Computed values

compound & symmetry & system & theory & result & measured \\
\hline
SrHgO2 & R-3m & +1.5% biaxial strain in the (0001) plane & DFT (r2SCAN) & energy relative to the unstrained cell 2.071 meV/atom; mean in-plane stress, positive in tension 1.246 GPa & - \\
GaBPSb & No. 156 & - & DFT-PBE & calculated band gap 0.67 eV & - \\
NbTiCN & No. 156 & - & DFT-PBEsol & volume 10.6 Å³ per atom & - \\
B2 CsCl & - & at 6 gigapascals & DFT-PBEsol & bulk modulus 47 GPa & CsCl (CsCl type, Pm-3m) at ambient pressure: bulk modulus 18.2 GPa (300 K, adiabatic) \\
rock-salt LaTe & - & - & PET-OMAD-S (machine-learned potential) & bulk modulus 78 GPa & bulk modulus 60.6 GPa \\
O3-NaRhO$_2$ & - & - & HSE06@PBE & calculated band gap 3.09 eV & band gap 1.8 eV (298 K, UV-vis diffuse reflectance) \\
MgAg$_2$Cd & No. 225 & - & DFT-PBEsol & density 8.203 g/cm³; mean distance to the nearest neighbour 2.851 Å; lattice constant a 6.584 Å; mean distance from the Cd site to its 8 nearest neighbours 2.851 Å & a = 6.639 Å (diffraction) \\
TiNbN$_2$ & No. 187 & - & DFT (r2SCAN) & elastic Debye temperature 785.1 K & - \\
Ga2AlBN4 & P-42m & +1.5% biaxial strain in the (001) plane & rev-vdW-DF2 & volume 9.8 Å³ per atom & - \\
TaWN & P3m1 & - & PET-OMat-S (machine-learned potential) & lowest optical phonon at the zone centre (negative if imaginary) 51.42 cm⁻¹ & - \\
omega-phase Ti & - & - & PET-OMAD-S (machine-learned potential) & elastic Debye temperature 426.7 K & Ti (hcp, P63/mmc): Debye temperature 430 K \\
LiBaSb & No. 194 & - & DFT (LDA) & volume 29.8 Å³ per atom & volume 31.22 Å³/atom (293 K, diffraction) \\
BN & P-6m2 & -1.5% biaxial strain in the (0001) plane & optB88-vdW & calculated smallest direct gap 4.593 eV & BN (hexagonal (h-BN), P63/mmc): smallest direct gap 6.45 eV (film, doped, 300 K, photocurrent excitation spectroscopy) \\
hcp Sc & - & -3% [0001] uniaxial strain & DFT-PBEsol & density of states within about 0.2 eV of the Fermi level 1.787 states/eV per atom; mean Fermi velocity 2.658 10⁵ m/s; Drude plasma energy (mean over directions) 4.153 eV; Drude plasma energy (in the basal plane) 3.390 eV; Drude plasma energy (along c) 5.362 eV; resistivity times mean free path, ρλ (mean over directions) 8.504 10⁻¹⁶ Ω m² & - \\
Al$_3$P$_2$Sb & No. 119 & - & PW91+SOC & hole mass (harmonic mean over directions) 0.266 m_e & - \\
cristobalite-type BPO$_4$ & - & +0.5% (001) biaxial strain & HSE06@PBE & calculated smallest direct gap 9.744 eV & - \\
rhombohedral Al$_4$C$_3$ & - & at 5 gigapascals & DFT-PBE & volume 11.3 Å³ per atom & Al4C3 (R-3m) at ambient pressure: volume 11.42 Å³/atom (diffraction) \\
antifluorite Li2Te & Fm-3m & - & DFT-PBEsol & lattice constant a 6.453 Å; density 3.497 g/cm³; mean distance to the nearest neighbour 2.794 Å; shortest distance from Te to its first shell of neighbours 2.794 Å; longest distance from Te to its first shell of neighbours 2.794 Å & a = 6.504 Å (antifluorite), density 3.39 g/cm³ (fluorite, X-ray) \\
Na3As-type Na$_3$Sb & - & +2% (0001) biaxial strain & DFT (r2SCAN) & mean electron mass 0.11 electron masses & - \\
Ta$_2$WN$_3$ & No. 189 & - & MACE-MPA-0 (machine-learned potential) & bulk modulus 352 GPa & - \\
L12 NbIr$_3$ & - & - & revPBE & bulk modulus 311 GPa & - \\
Ca₃NTl & Pm3̄m & - & vdW-DF-cx & energy of formation -0.88 eV per atom & - \\
hexagonal TaB$_2$ & - & at 9 gigapascals & PET-OMAD-S (machine-learned potential) & bulk modulus 280 GPa & TaB2 (AlB2-type hexagonal, P6/mmm): bulk modulus 336.3 GPa (powder, equation of state from high-pressure X-ray diffraction) \\
B2 LuZn & Pm-3m & - & PET-OMAD-S (machine-learned potential) & shear modulus (Hill average) 37.11 GPa; Young's modulus (Hill average) 95.32 GPa; elastic constant C11 105.1 GPa; elastic constant C12 57.89 GPa; elastic constant C44 50.24 GPa; Poisson's ratio (Hill average) 0.284 & - \\